* FeNi₉Pt₂ (space group P4/mmm), +3% biaxial strain in the (110) plane: CHGNet 0.3.0 (machine-learned potential) V/N 12.1 Å³/atom
* BaCaO₆Zr₂ (space group P4/mmm): CHGNet 0.3.0 (machine-learned potential) V/N 14.9 Å³/atom
* Cr3CoAs4 (space group P2/m): GGA-PBEsol V/N 14.8 Å³/atom
* LiMg₁₄MnO₁₆ (space group P4/mmm): SevenNet-l3i5 (machine-learned potential) V/N 9.6 Å³/atom
* CuPt-ordered In₀.₅Ga₀.₅Sb (space group R3m): PET-OMat-S (machine-learned potential) V/N 33.3 Å³/atom
* AuPd (space group R-3m), +0.75% biaxial strain in the (10-10) plane: GGA-PBEsol V/N 16.0 Å³/atom
* Hf2ZrRuN4 (space group Pmmm), +1.6% biaxial strain in the (001) plane: r²SCAN V/N 11.5 Å³/atom
* α-O₅SV, no spin: GGA-PBEsol V/N 11.3 Å³/atom; vs lab value: O5SV (P4/n): volume = 11.48 Å³/atom (diffraction)
* GaN₂Y (space group P3m1), +1.2% biaxial strain in the (0001) plane: PET-OMat-S (machine-learned potential) V/N 15.3 Å³/atom
* ordered GaP₀.₅Sb₀.₅ (space group R3m), -3% biaxial strain in the (0001) plane: GGA-PBEsol V/N 23.1 Å³/atom
* ordered Sn₀.₃₇₅Ge₀.₆₂₅ (space group P3m1), at 1 GPa: r²SCAN V/N 26.9 Å³/atom
* Co₃NiPtSi₅ (space group P4mm): PET-OMat-S (machine-learned potential) V/N 11.6 Å³/atom